Simulation summary

β-InSe (P63/mmc) by hybrid DFT (HSE06) → computed E_g (direct) 1.015 eV; vs measured: band gap = 1.34 eV (12 K, photoluminescence)
wurtzite InP by DFT-LDA → computed E_g (direct) 0.659 eV; vs measured: InP (P63mc): band gap = 1.42 eV (nanostructure, 300 K, photoluminescence)
Ba2SrTi3O9 (Amm2, #38) by PBE0 → computed E_g (direct) 4.563 eV
ordered Hf0.25Ti0.75O2 (Cm, #8), biaxial ε_∥ = +2.4%, (001) plane by DFT (PBE) → computed E_g (direct) 2.485 eV
Ba2OsH6 (Fm-3m, #225) by HSE06@PBE → computed E_g (direct) 3.405 eV
In3GaSe4 (P3m1), +5.4% shear strain between [1-100] and [0001] by r²SCAN+rVV10 → computed E_g (direct) 0.672 eV
W2Mo2SSe7 (P3m1, #156) by GFN1-xTB (tight binding) → computed E_g (direct) 1.095 eV
CaPbZr2O6 (P4/mmm, #123) by HSE06@PBE → computed E_g (direct) 4.292 eV
Cs3TiF7 (P4/mbm) by DFT (r2SCAN) → computed E_g (direct) 3.666 eV
In3AlN4 (Pc) by HSE06@PBE → computed E_g (direct) 1.407 eV
2H-SiC (P63mc, #186) by DFT (PBE) → computed E_g (direct) 3.954 eV; vs measured: SiC (3C, F-43m): smallest direct gap = 6.0 eV (298 K)
AuBiNb2O6 (Pmm2, #25) by DFT (PBEsol) → computed E_g (direct) 0.811 eV
MgCdSe2 (P3m1), on the lattice of MgZnSe2 by revPBE → computed E_g (direct) 1.657 eV
Na4BaS2Br2 (P4/mmm, #123) by DFT (PBE) → computed E_g (direct) 2.227 eV
RbLi6BiO6 (R-3m, #166) by revPBE+D3(BJ) → computed E_g (direct) 1.608 eV
Al5BN6 (R3), -1.2% uniaxial strain along [0001] by HSE06@PBE → computed E_g (direct) 5.785 eV
SrLaGaO4 (I4mm, #107), uniaxial strain ε = +2% along [110] by PBE0@PBE → computed E_g (direct) 6.178 eV
PbSnO2 (Pma2, #28), biaxial ε_∥ = +2%, (001) plane by LDA (VWN) (remark: doubtful: the k-points may have missed a band edge, or a crossing of bands) → computed E_g (direct) 1.902 eV
CdZn2S3 (P3m1) by DFT (PBEsol) → computed E_g (direct) 1.247 eV
ordered In0.5Al0.5N (I-42d, #122), biaxial ε_∥ = +3.6%, (001) plane by LDA (VWN) → computed E_g (direct) 1.143 eV; vs measured: In0.5Al0.5N (alloy, wurtzite, P63mc): optical gap = 2.56 eV (film, sputtered on sapphire, degenerate n-type 10^20-10^21 cm-3, Burstein-Moss shifted)
defect chalcopyrite HgGa2Se4 (I-4, #82), uniaxial strain ε = +0.75% along [001] by MS2 → computed E_g (direct) 1.359 eV; vs measured: unstrained HgGa2Se4 (thiogallate, I-4): smallest direct gap = 1.95 eV (300 K, optical)
CaGa2P2 (P63/mmc, #194), biaxial ε_∥ = +2.4%, (0001) plane by DFT (PBE) (remark: doubtful: the gap is so narrow that the bands may be crossed or inverted) → computed E_g (direct) 0.227 eV
CdZnSSe (P3m1) by vdW-DF2 → computed E_g (direct) 0.724 eV; vs measured: Cd0.5Zn0.5S0.5Se0.5 (wurtzite, P63mc): band gap = 2.43 eV (film, 300 K, optical transmission)
rock-salt KCl (Fm-3m), -1.2% biaxial strain in the (001) plane by GW (G0W0@PBE) → computed E_g (direct) 7.922 eV; vs measured: unstrained KCl (rock salt, Fm-3m): band gap = 8.7 eV (mostly low-temperature values)